Simulation summary

With DFT-r2SCAN, we obtain for V₃B₂ (space group P4/mbm, no. 127) a bulk modulus of 270 GPa.

Calculations on NaSrHg (space group I4/mmm, no. 139) with r2SCAN+rVV10 yield a bulk modulus of 23 GPa.

Calculations on Na₂GeSe₃ (space group P2₁/c, no. 14) with DFT-r2SCAN yield a bulk modulus of 18 GPa.

With DFT-r2SCAN, we obtain for NdNiRu (space group Imma) a bulk modulus of 139 GPa.

Calculations on HgNb₁₅N₁₆ (space group Fmm2, no. 42) with DFT-r2SCAN yield a bulk modulus of 307 GPa.

With r2SCAN+U, we obtain for Mn₃V₂O₈ (space group Cmce, no. 64) a bulk modulus of 113 GPa. When Mn3V2O8 (Cmce) is measured, the bulk modulus is 116 GPa (high-pressure XRD to 12 GPa).

With DFT-r2SCAN, we obtain for FePd2 (space group P-3m1) a bulk modulus of 176 GPa.

Calculations on LaYO₂ (space group R3̄m, no. 166) with DFT-r2SCAN yield a bulk modulus of 99 GPa.

Calculations on Mo7SiS16 (space group Cm) with r2SCAN+D4 yield a bulk modulus of 55 GPa.

With DFT-r2SCAN, we obtain for Ni₅Pd₇ (space group C2/m, no. 12) a bulk modulus of 178 GPa.

With r2SCAN+rVV10, we obtain for Hg2CdTe2Se (space group Cmc21) a bulk modulus of 46 GPa.

Calculations on Fe3GaSi2 (space group P-3m1) with DFT-PBEsol yield a bulk modulus of 245 GPa.